Computed values

tetragonal TaLaO4 (I41/a, no. 88) by r²SCAN+D3(BJ)-ATM => atomic volume 14.0 Å^3/atom [lab value: TaLaO4 (Cmc21): volume = 13.61 Å³/atom (diffraction)]
orthorhombic Al2Mo (Cmmm, no. 65) by HSE06 => atomic volume 15.0 Å^3/atom
monoclinic Ga5InSe5S (Cm, no. 8), at 2 GPa by r²SCAN+D3(BJ) => atomic volume 23.4 Å^3/atom
orthorhombic Ag3Pd5 (Cmmm, no. 65), uniaxial strain ∥ [010]: -0.8% by AM05 => atomic volume 15.2 Å^3/atom
rhombohedral Al2Ga5P3Sb4 (R3m, no. 160), at 6 GPa by PBEsol => atomic volume 23.0 Å^3/atom
tetragonal PtZnCaGe2 (I-4m2, no. 119) by BLYP => atomic volume 20.3 Å^3/atom
thortveitite-type Sc2Si2O7 by rigid-ion Morse (force field) => atomic volume 11.7 Å^3/atom [lab value: volume = 11.47 Å³/atom (diffraction)]
GaAl2N3 (P3m1) by mBEEF (remark: doubtful: the cell isn't fully relaxed) => atomic volume 10.6 Å^3/atom
orthorhombic SiSe2 (Ibam, no. 72), at 2 GPa by r²SCAN+rVV10 => atomic volume 25.1 Å^3/atom [lab value: SiSe2 (Ibam) at ambient pressure: volume = 28.28 Å³/atom (diffraction)]
orthorhombic SrBa2O3 (Cmcm, no. 63) by r²SCAN+D3(BJ) => atomic volume 19.1 Å^3/atom
monoclinic Cd2MgSTe2 (C2, no. 5) by PET-OMat-S (machine-learned potential) (remark: doubtful) => atomic volume 28.5 Å^3/atom
CsY2TlSe4 (P-6m2), +0.5% uniaxial strain along [0001] by PET-MAD-S 1.6 (machine-learned potential) => atomic volume 31.0 Å^3/atom
tetragonal Ni2PdCo (P4/mmm, no. 123) by LDA => atomic volume 11.2 Å^3/atom
trigonal La3SeS2 (P-3m1, no. 164) by PBEsol => atomic volume 25.4 Å^3/atom
tetragonal TaAs (I41md, no. 109), uniaxial strain ∥ [001]: +1.5% by HISS => atomic volume 17.1 Å^3/atom
orthorhombic Y2Si3 (Imm2, no. 44) by HISS+SOC => atomic volume 21.2 Å^3/atom
Au3InSb (P-6m2) by vdW-DF3-opt1 => atomic volume 22.1 Å^3/atom
orthorhombic CN (Pnnm, no. 58) by optB88-vdW => atomic volume 6.4 Å^3/atom
rhombohedral ZnScAsO (R-3m, no. 166) by PBEsol => atomic volume 15.3 Å^3/atom
LaTiPt2Ge2 (P-3m1) by SevenNet-l3i5 (machine-learned potential) => atomic volume 19.5 Å^3/atom
orthorhombic SiS2 (Ibam, no. 72) by r²SCAN+D3(BJ) => atomic volume 24.2 Å^3/atom [lab value: volume = 24.96 Å³/atom (diffraction)]
BaKAuF6 (C2) by HSE03 => atomic volume 19.8 Å^3/atom
monoclinic NbBiBa2O6 (C2/m, no. 12) by MACE-MPA-0 (machine-learned potential) => atomic volume 16.4 Å^3/atom
cubic Ga3InAu4Hf4 (P-43m, no. 215), at 2 GPa by r²SCAN+D3(BJ) => atomic volume 20.1 Å^3/atom
monoclinic AuAgBa2O4 (C2/m, no. 12) by AM05 => atomic volume 17.7 Å^3/atom
GdIr2Ga2 (I4/mmm), +2% uniaxial strain along [001] by PBEsol => atomic volume 17.6 Å^3/atom
In4PAsSb2 (Pmm2), at 3 GPa by PBEsol => atomic volume 29.0 Å^3/atom
monoclinic In2HgCu2Se5 (Cm, no. 8) by r2SCAN => atomic volume 25.5 Å^3/atom
tetragonal HgMg4O5 (I4/m, no. 87) by PET-MAD-S 1.6 (machine-learned potential) => atomic volume 10.5 Å^3/atom
tetragonal GaK4Br5 (I4, no. 79) by PBEsol => atomic volume 34.0 Å^3/atom
KTlInTaSe4 (I222) by PET-OMAD-S+D3(BJ) (machine-learned potential) => atomic volume 27.5 Å^3/atom
orthorhombic CdLa2Si2 (Immm, no. 71) by r2SCAN => atomic volume 25.1 Å^3/atom